First-principles data

Within HSE12s, tetragonal cesium pertechnetate(100) surface (9.0 Å film) is found to have a calculated minimum direct band gap of 4.755 eV.

A 2D sheet of BrRhTe (space group C2/m, #12) (3 layers) was studied in r²SCAN+D3(BJ), where its calculated minimum direct band gap equals 0.961 eV.

Li<sub>2</sub>S<sub>3</sub>Te(010) surface (space group P2<sub>1</sub>/c, #14) (17.0 Å film) was studied in LDA, where its calculated minimum direct band gap equals 0.612 eV. When bulk Li2S3Te (P21/c) is measured, the band gap is 1.95 eV (powder, diffuse reflectance).

The (110) surface of CuBiSF2 (space group Cmcm) (7.3 Å film) was studied in HISS+SOC, where its calculated minimum direct band gap equals 3.665 eV.

Within LDA, the (010) surface of Ga2AlP3 (space group Cc) (5.8 Å film) is found to have a calculated minimum direct band gap of 0.560 eV.

Within HSE06, AlGaSSe<sub>2</sub>(010) surface (space group Cc, #9) (5.7 Å film) is found to have a calculated minimum direct band gap of 2.682 eV.

Within HSE06, MgO<sub>2</sub>Zn(100) surface (space group Pmma, #51) (14.8 Å film) is found to have a calculated minimum direct band gap of 4.106 eV. As measured, MgO2Zn (alloy, P63mc) has a band gap of 4.5 eV (film).

CaSrTe<sub>4</sub>(100) surface (space group P4/nbm, #125) (13.7 Å film) was studied in LDA, where its calculated minimum direct band gap equals 1.020 eV.

CdKSnTe<sub>4</sub>Tl(010) surface (space group I222, #23) (12.6 Å film) was studied in r2SCAN, where its calculated minimum direct band gap equals 1.565 eV.

Within HSE06@PBE, tetragonal AuBr<sub>3</sub>Cs perovskite(100) surface (7.6 Å film) is found to have a calculated minimum direct band gap of 2.316 eV. Experiment gives bulk AuBr3Cs (distorted perovskite, I4/mmm) an optical gap of 1.6 eV (optical reflectivity).

Cs<sub>2</sub>I<sub>6</sub>Th(0001) surface (space group P-3m1, #164) (20.5 Å film) was studied in HSE06, where its calculated minimum direct band gap equals 4.123 eV.

Within HISS, PbS<sub>2</sub>SeSn<sub>2</sub>(100) surface (space group Cmc2<sub>1</sub>, #36) (11.3 Å film) is found to have a calculated minimum direct band gap of 1.420 eV.